According to sX-LDA, YSc2InN4 (Cmmm) (-0.5% biaxial strain in the (001) plane) has a volume of 12.0 Å³ per atom.
According to HSE, Zn$_3$CdS$_4$ (Amm2, orthorhombic) has a calculated band gap of 2.92 eV. Experiment gives Cd0.25Zn0.75S (alloy, P63mc) a band gap of 3.2 eV (film, optical absorption).
At the HSE level, Ca$_2$ZrSnN$_4$ (P2/m, monoclinic) shows a formation energy of -0.96 eV per atom.
At the HSE level, B82-Zr$_2$Al (P6$_3$/mmc, hexagonal) shows a formation energy of -0.40 eV per atom.
According to r²SCAN, GaAl2P3 (Imm2) (+1% uniaxial strain along [100]) has a lowest optical phonon at the zone centre (negative if imaginary) of 124.9 cm⁻¹, a mean lattice thermal conductivity at 300 K of 45.38 W/(m K) and a mean lattice thermal conductivity at 300 K with a single isotope of each element of 46.59 W/(m K).
At the GGA-PBEsol level, VFe (C2/c) shows a density of states within about 0.4 eV of the Fermi level of 1.139 states/eV per atom, a spin polarisation near the Fermi level of 21.62 %, a highest zone-centre vibration of the computed cell of 333.0 cm⁻¹ and a largest spin moment on one atom of 1.011 μB. Experiment gives VFe (CsCl type, ordered, Pm-3m) an ordered moment of 1.14 μB (for Fe, approximate, derived from sublattice moments of 80% ordered sample).
At the LDA level, FeAl (Imma) (at 2 GPa) shows a magnetic moment of 0.98 μB per atom.
At the GGA-PBEsol level, Sc$_3$RuAg$_2$ (P4/mmm, tetragonal) (remark: without LO-TO splitting) shows a highest zone-center phonon of 291 cm⁻¹.